Calculated properties

Calculations on Ba₂TaN₃ (space group C2/c) with r²SCAN+rVV10 yield a volume of 19.9 Å³/atom.
With r2SCAN meta-GGA, we obtain for LiSiB (space group F4̄3m) a formation energy of -0.18 eV/atom.
With r²SCAN+rVV10, we obtain for ZrRhSb (space group F4̄3m) a net magnetic moment of 0.00 μB/atom.
With r2SCAN meta-GGA, we obtain for the (111) surface of SmPt2Si2 (space group P4/nmm) a surface energy of 1.44 J/m2.
Calculations on MgSnF₆ (space group Fm3̄m) with DFT (PBEsol) yield a net magnetic moment of 0.00 μB/atom.
Measurements on KSbS2 (C2/c) find a band gap of 1.67 eV (polycrystal, 300 K, database entry flagged as not calculated). With HSE06 hybrid DFT, we obtain for KSbS2 (space group R-3m) a theoretical band gap of 1.55 eV.
With r2SCAN meta-GGA, we obtain for an ErPtSi(201) slab (space group Pnma) a work function of 3.64 eV.
With HSE06 hybrid DFT, we obtain for OsBi2 (space group Pnnm) a formation energy of 0.31 eV/atom.
Measurements on LiBeAs (P4/nmm) find a density of 3.41 g/cm³ (ZrSiS type, single crystal). Calculations on LiBeAs (space group P4/nmm) with r2SCAN meta-GGA yield a density of 3.49 g/cm³, an energy above competing phases of -121 meV/atom and a cohesive energy of 3.33 eV/atom.
Calculations on CeAlSi2 (space group P-3m1) with r2SCAN meta-GGA yield a formation energy of -0.53 eV/atom.
With BEEF-vdW, we obtain for LaCuCdP2 (space group P3m1) a formation energy of -0.72 eV/atom.
With DD-r²SCANH with spin-orbit coupling, we obtain for Rb₂AgTaS₄ (space group Fddd) an excess of the least direct gap over the band gap by DD-r2SCANH of 0.00 eV.
As measured, KInSe2 (C2/c) has an optical gap of 2.71 eV (at an unstated temperature, from a Tauc plot of absorption, on a film). With HSE06 hybrid DFT, we obtain for KInSe₂ (space group R3̄m) a theoretical band gap of 1.96 eV.
With r2SCAN meta-GGA, we obtain for Ce₃SnN (space group Pm3̄m) a volume of 24.5 Å³/atom.
Calculations on KZnSb (space group P6₃/mmc) with r²SCAN+rVV10 yield a density of 4.12 g/cm³, an energy above competing phases of -99 meV/atom and a cohesive energy of 2.30 eV/atom.
Calculations on Li₃LaBi₂ (space group P3̄m1) with r2SCAN meta-GGA yield a harmonic heat capacity per volume at 298 K by r2SCAN of 1.56 MJ/(m³·K).